Computed values

PET-OMat-S (machine-learned potential) gives a neutral Zr vacancy (V_Zr) (next to 6 Al, 7 Ni and 1 Pd) in Al2Ni3PdZr2 (space group P3m1) (32-atom cell, from the pure elements) a defect formation energy of 4.1 eV. HSE03 predicts that the (001) face of SnGeO4 (space group Pmmm) (9.8 Å film) has a calculated smallest direct gap of 2.400 eV. DFT-r2SCAN gives the (11-20) face of V2CGe (space group P63/mmc) (4.5 Å film) a surface energy of 2.5 J/m². DFT-HSE06 gives FeTi2O5 (space group Cmcm) a calculated gap between filled and empty levels of 1.739 eV and a largest spin moment on one atom of 3.532 μB. r2SCAN+SOC gives Li2BaSiTe4 (space group I-42m) a mean electron mass of 0.35 electron masses. MACE-MPA-0 (machine-learned potential) predicts that P substituting for Se in In3Se4 (space group P-43m) (1 in 16) has a substitution energy of 0.4 eV. DFT-r2SCAN predicts that the (100) face of Al3ZnPt4 (space group I4/mmm) (10.0 Å film) has a surface energy of 1.5 J/m². DFT-PBEsol predicts that the (001) face of Ni4GdAs2 (space group P42/mnm) (9.3 Å film) has a net moment of 1.0 μB per atom. optB86b-vdW gives an atomically thin sheet of SnGeS3 (space group P21/c) (2 layers) an ionization potential of 5.6 eV. DFT-HSE06 gives Bi substituting for Mo in MoO3-II (space group P21/m) (25% Bi) (remark: doubtful: differences from other cells or methods may come from unequal k-meshes, smearings or other settings) a largest spin moment on one atom of 0.911 μB. DFT (LDA) gives Ga3AlIn3P2As5 (space group Cm) a volume of 24 Å³ per atom. DFT-r2SCAN predicts that the (10-10) face of AlAuS2 (space group R-3m) (10.2 Å film) has a mean distance to the nearest neighbour of 2.304 Å, a distance between the film's outermost nuclei of 9.551 Å and a shortest distance between two atoms of 2.248 Å. WC predicts that Ca2Hf3ZrIr4 (space group C222) has a density of states within about 0.4 eV of the Fermi level of 0.623 states/eV per atom. optB88-vdW gives a substitutional Se dopant (Se_C) in rhombohedral graphite (C) (space group R-3m) (1 in 50) (remark: doubtful: it includes the strain energy of another functional's geometry) a substitution energy of 5.6 eV. rMS-RPBEl predicts that an atomically thin sheet of CoAuF6 (space group P-1) (2 layers) has a net moment of 0.5 μB per atom. DFT-r2SCAN predicts that Cr4TiHf (space group F-43m) has a density of states within about 0.4 eV of the Fermi level of 0.624 states/eV per atom. revTPSS predicts that In4HgP4S (space group R3m) has a hole mass (harmonic mean over directions) of 0.140 m_e. DFT-r2SCAN gives Al2Pd2La (space group P4/nmm) a lattice constant a of 4.433 Å and a lattice constant c of 10.05 Å. As measured, it has a = 4.439, c = 9.915 Å (tetragonal CaBe2Ge2 type, powder X-ray diffraction). DFT-PBEsol gives the (110) surface of GaTaO4 (space group C2/m) (3.6 Å film) an ionization potential of 7.3 eV. GAM predicts that neutral N in an interstitial position (N_i) in CaSrSi (space group P31m) (27-atom cell, from the pure elements) (remark: doubtful: it includes the strain energy of another functional's geometry) has a defect formation energy of -0.8 eV. r2SCAN+SOC gives Zn4IrY5 (space group P4/mmm) a density of states within about 0.4 eV of the Fermi level of 0.668 states/eV per atom. DFT-r2SCAN gives a Sb-on-Ti substitution (Sb_Ti) in tetragonal TiSrO3 (space group I4/mcm) (1 in 8) (remark: doubtful: the moment doesn't fit the electron count, so bands are partly filled on this k-mesh) a net spin moment of the cell of 0.556 μB and a largest spin moment on one atom of 0.115 μB. rev-vdW-DF2 gives the (100) face of Zn2Ca2Sr (space group Cmmm) (4.4 Å film) a surface energy of 0.6 J/m². BEEF-vdW predicts that the (010) face of Mn6V5Ge (space group Cmmm) (6.0 Å film) (remark: doubtful) has a work function of 4.8 eV.